Simulation summary

Compound; Symmetry; Case; experiment; Theory; Remark; Result
Sr2Mg3AsP7; Cm; -; -; PBEsol; -; formation energy per atom -0.60 eV/atom
cubic MnCo2Pb; Fm-3m; -; -; HSEsol; doubtful; "polycrystalline P-wave velocity 3.713 km s⁻¹; polycrystalline shear wave velocity 2.241 km s⁻¹; Debye temperature from elastic constants 297.1 K"
rhombohedral YAgOTe; R-3m; -; -; HSE06; -; "ρ_calc 6.765 g cm⁻³; mean nearest-neighbour distance 2.479 Å; a-axis length 4.124 Å; cell length c 34.03 Å; average Te-site bond length (10 nearest neighbors) 3.153 Å"
tetragonal scandium niobate; I41/a; lattice parameters set to YNbO4 values; unstrained ScNbO4 (monoclinic wolframite-type, P2/c): band gap = 4.8 eV (powder, UV-vis diffuse reflectance); r²SCANh; -; calculated direct band gap 4.790 eV
orthorhombic CsAg2I3; Immm; -; CsAg2I3 (Pnma): volume = 39.52 Å³/atom (diffraction); WC; -; volume 36.9 Å³ per atom
rhombohedral Ga2Al2BSb5; R3m; -; -; PET-OMat-S (machine-learned potential); without LO-TO splitting; top zone-centre optical mode 527 cm⁻¹
tetragonal W2NbRu2Cu; P4mm; -; -; PBEsol; -; calculated band gap 0.00 eV
GaSH; P-6m2; -; -; HISS; -; "density of electronic states g(E) within roughly 0.2 eV on either side of the Fermi level 0.184 states/eV per atom; average band velocity magnitude at E_F 8.872 10⁵ m/s"
ZnIn3AsTe4; P1; -; -; r²SCAN; doubtful; static k value 12.3
tetragonal CuSiP2; I-42d; lattice parameters set to CuGeP2 values; -; PBEsol; -; density of electronic states g(E) within roughly 0.2 eV on either side of the Fermi level 0.549 states/eV per atom
tetragonal La3ZnN3; P4/mmm; -; -; HSE06; -; calculated band gap 0.00 eV
monoclinic Mg2V2IBr7; Cm; -; -; HSE06+D3(BJ); not the ground state; bulk modulus K 25 GPa
rhombohedral In2BiTe; R-3m; -; -; LDA; -; bulk modulus K 53 GPa
tetragonal BaCaLa2Ir; P4/mmm; -; -; PBEsol; -; calculated band gap 0.00 eV
monoclinic SbGaTe3; P21/m; -; -; LDA; -; wavenumber of the lowest-lying optical phonon at the Brillouin zone centre (negative if imaginary) 20.38 cm⁻¹
trigonal MoW2AlN4; P3m1; -; -; PBEsol; -; formation energy per atom -0.49 eV/atom